Simulation summary

We ran DFT-PBE on GdCo₂GeSi (I4mm) and found that its average DOS within approximately ±0.2 eV of the Fermi level is 0.666 states/eV per atom, its spin polarization near the Fermi level is 8.06 % and its largest on-site spin moment is 6.792 μ_B. We ran PBE+D3(BJ) on SnMgO₂ (P2₁/m) (-1.5% equibiaxial strain in (001)) and found that its me* is 0.61 mₑ. We ran DFT-PBEsol on Fe₃NiB₄ (Imm2) (under uniaxial strain of -3% in the [001] direction) and found that its average DOS within approximately ±0.2 eV of the Fermi level is 0.566 states/eV per atom, its spin polarization near the Fermi level is -55.75 %, its largest on-site spin moment is 1.315 μ_B, its strain energy is 10.44 meV per atom and its uniaxial stress (+ tensile, − compressive) is -14.51 GPa. We ran WC on body-centered cubic Pb and found that its average DOS within approximately ±0.2 eV of the Fermi level is 0.574 states/eV per atom and its Fermi velocity averaged over the Fermi surface is 13.43 10⁵ m/s. We ran DFT (r2SCAN) on CaH₂GeO₄ (I-42d) (at p = 6 GPa) and found that its reciprocal of the direction-averaged inverse hole effective mass is 2.545 mₑ. When InSi₂VO₈ (I-4m2) is calculated with RPBE, the ΔEf is -1.95 eV/atom. When ordered Ga₀.₂₅Al₀.₇₅N (P3m1) is calculated with GW (G0W0@PBEsol), the calculated E_gap is 4.84 eV. In experiments on Ga0.25Al0.75N (alloy, wurtzite, P63mc), the band gap is 5.25 eV (film, 300 K, deep-UV photoluminescence). When willemite-II Si₃N₄ (at p = 6 GPa) is calculated with DFT (LDA), the calculated E_gap is 3.96 eV. In experiments on Si3N4 (cubic spinel, Fd-3m) at ambient pressure, the band gap is 4.8 eV (powder, soft X-ray absorption and emission spectroscopy). When PbZn₄Se₅ (I4/mmm) (at p = 2 GPa) is calculated with MACE-MPA-0 (machine-learned potential), the volume is 21.1 Å³ per atom. When MnSe (Pmc2₁) (under uniaxial strain of -2% in the [100] direction) is calculated with DFT-PBE, the largest on-site spin moment is 4.419 μ_B. When ordered AlP₀.₆As₀.₄ (R3m) (under uniaxial strain of +1% in the [0001] direction) is calculated with DFT-PBE, the volume is 22.0 Å³ per atom. We ran DFT (r2SCAN) on TaWMoN3 (R3) (+4.5% biaxial strain in the (0001) plane) and found that its lattice constant a is 5.242 Å, its c-axis lattice parameter is 8.371 Å, its D_calc is 12.57 g/cc, its average nearest-neighbor distance is 2.223 Å, its minimum distance from W to its nearest neighbors is 2.217 Å and its longest W–X distance (X = first-shell neighbor) is 2.250 Å. We ran PET-OMAD-S (machine-learned potential) on W₃MoGe₃Si₅ (P4mm) (+2.4% equibiaxial strain in (001)) and found that its strain energy is 20.94 meV per atom and its ⟨σ∥⟩ (tension positive) is 9.658 GPa. When W₂IrAg (Pmm2) (at p = 3 GPa) is calculated with DFT-PBEsol, the average DOS within approximately ±0.2 eV of the Fermi level is 0.666 states/eV per atom and the Fermi velocity averaged over the Fermi surface is 3.871 10⁵ m/s. When Sr2Co4AsSb3 (Amm2) is calculated with DFT-PBE, the largest on-site spin moment is 0.800 μ_B. When NiSi₂ (Fm-3m) is calculated with AM05, the average DOS within approximately ±0.2 eV of the Fermi level is 0.296 states/eV per atom and the Fermi velocity averaged over the Fermi surface is 6.552 10⁵ m/s.